Li2NiMn3O8 (P4332): theory against experiment

Net moment. Experiment gives 0.4571 μB (saturation moment per atom, cation-ordered cubic spinel, powder, 2 K, VSM magnetization isotherm). Calculations give 0.5 μB/atom with r2SCAN+U and 0.5 μB/atom with r2SCAN meta-GGA.